Hg$_{4}$S$_{3}$Sn$_{2}$Te$_{3}$ (P3m1, no. 156) by PET-MAD-S 1.6 (machine-learned potential) -> min. optical phonon freq. at Γ (imag. as negative) -88.58 cm-1
AlCuF$_{4}$ (P$\bar{4}$3m, no. 215) by GW (G0W0 from LDA) -> calculated direct band gap 4.210 eV
C$_{6}$H$_{10}$O$_{3}$ (P3$_{2}$, no. 145), external pressure of 8 GPa by r2SCAN+D3(BJ) -> volumetric strain -23.25 %
HfS$_{3}$TeV (P3m1, no. 156) by DFT-LDA -> calculated band gap 0.0 eV
H$_{4}$N$_{2}$Yb (I4$_{1}$/amd, no. 141) by r²SCAN -> ΔH$_{f}$ -0.8 eV per atom
Hg$_{2}$MgSeTe$_{3}$Zn (Pm, no. 6) by HSE -> E − E(Pmm2 ordering) -4.912 meV per atom
V2Ta4C3N3 (P3m1), on the lattice of V2W4C3N3 by PET-OMat-S (machine-learned potential) -> compression modulus 379 GPa
chalcopyrite copper aluminum diselenide (I$\bar{4}$2d, no. 122), +1% uniaxial deformation along [001] by HSE -> V/N 22 Å³/atom; vs measured: unstrained CuAlSe2 (I-42d): volume = 21.54 Å³/atom (diffraction)
Si2H2Cl4 (P21/c), at 3 GPa by r2SCAN+D3(BJ) -> min. optical phonon freq. at Γ (imag. as negative) 51.39 cm-1
AgAuGa$_{2}$Sm (P4/nmm, no. 129) by PBEsol+SOC -> density of states within about 0.2 eV of the Fermi energy 2.309 states/eV per atom, maximum spin magnetic moment on a single atom 5.408 μ_B, maximum absolute local orbital moment 2.114 μ_B
IKNiO$_{6}$ (P312, no. 149) by HSE -> calculated band gap 3.3 eV
AgLa$_{2}$Si (Fm$\bar{3}$m, no. 225) by PET-OMAD-S (machine-learned potential) -> ΔH$_{f}$ -0.5 eV per atom
AsCaRh (P2$_{1}$3, no. 198), external pressure of 6 GPa by DFT-LDA -> density of states within about 0.4 eV of the Fermi energy 0.329 states/eV per atom
Fe$_{6}$InSb (P4/mmm, no. 123) by GGA-PBEsol -> calculated band gap 0.0 eV
Fr3RbBrCl3 (Amm2) by r²SCAN -> effective mass of electrons 0.38 mₑ
As$_{4}$CaCu$_{5}$ (P$\bar{3}$m1, no. 164) by PET-MAD-S 1.6 (machine-learned potential) (remark: without LO-TO splitting) -> highest Γ-point phonon frequency 218 cm-1
Cd$_{3}$HgS$_{3}$Te (P3m1, no. 156) by MACE-MPA-0 (machine-learned potential) -> G$_{H}$ 13.38 GPa, Young's modulus E in the Hill approximation 36.29 GPa, C11 58.98 GPa, C12 34.34 GPa, C13 29.87 GPa, C33 72.02 GPa
AgMo$_{6}$Se$_{8}$ Chevrel phase by optB88-vdW -> density of states within about 0.4 eV of the Fermi energy 0.566 states/eV per atom
C$_{18}$H$_{10}$Cl$_{2}$O$_{2}$S$_{2}$ (P$\bar{1}$, no. 2), external pressure of 4 GPa by r2SCAN+D3(BJ) -> calculated band gap 1.3 eV; vs measured: C18H10Cl2O2S2 (P-1) at ambient pressure: optical gap = 2.08 eV (295 K, optical spectroscopy)
AuCuSb (F$\bar{4}$3m, no. 216) by OFR2 -> V/N 20 Å³/atom
BaCu3O4 (Cmmm), +2.25% uniaxial strain along [001] by r²SCAN -> distance from Ba to its farthest first-shell neighbor 2.832 Å, average transverse strain -0.188 %
NiO$_{4}$Pt (P$\bar{3}$m1, no. 164), -3% strain along the [0001] axis, no transverse cell relaxation by rVV10 -> strain energy 1.914 meV per atom, uniaxial stress (tension positive) -1.969 GPa
LaCuTiO4 (P4/nmm), at 9 GPa by HSE -> calculated direct band gap 3.441 eV
PbBPO5 (P3121), +1.2% biaxial strain in the (10-10) plane by HSE -> optical absorption threshold at 10 per micron 6.367 eV, spectral reflectance at 589 nm 8.316 %, n(589 nm) 1.810, extinction coefficient k at 589 nm 0.000, n(193 nm) 2.366, extinction coefficient k at 193 nm 0.168
Pd$_{4}$TaV$_{3}$ (Fmm2, no. 42) by r²SCAN -> unit-cell parameter c 12.03 Å, ρ$_{calc}$ 10.66 g/cm3, mean NN distance 2.603 Å
Cd$_{4}$Pb$_{2}$Se$_{3}$Te$_{3}$ (Cm, no. 8) by r2SCAN-L -> hole conductivity effective mass (directional harmonic mean) 0.790 mₑ
GaRu$_{2}$W (P4/mmm, no. 123) by MACE-MPA-0 (machine-learned potential) -> G$_{H}$ 96.67 GPa, Young's modulus E in the Hill approximation 258.5 GPa, C11 394.2 GPa, C12 167.0 GPa, C13 236.2 GPa, C33 311.5 GPa
Li$_{4}$O$_{5}$Te (I4/m, no. 87) by r²SCAN -> V/N 9 Å³/atom; vs measured: Li4O5Te (P-1): volume = 9.12 Å³/atom (diffraction)
FeRhPt (I4mm), +3.6% shear strain between [001] and [100] by GGA-PBEsol (remark: not the ground state) -> mean NN distance 2.548 Å, min. Pt–1NN distance 2.590 Å, distance from Pt to its farthest first-shell neighbor 2.804 Å
CdClI (P2/m, no. 10) by PBEsol+D3 -> V/N 28 Å³/atom
high-temperature trivanadium pentoxide, external pressure of 2.5 GPa by r²SCAN -> distance from V to its farthest first-shell neighbor 2.128 Å, volumetric strain -1.099 %
Mg2Ga (Pnma) by GGA-PBEsol -> density of states within about 0.4 eV of the Fermi energy 0.334 states/eV per atom, energy relative to the P$\bar{6}$2c phase 4.17 meV per atom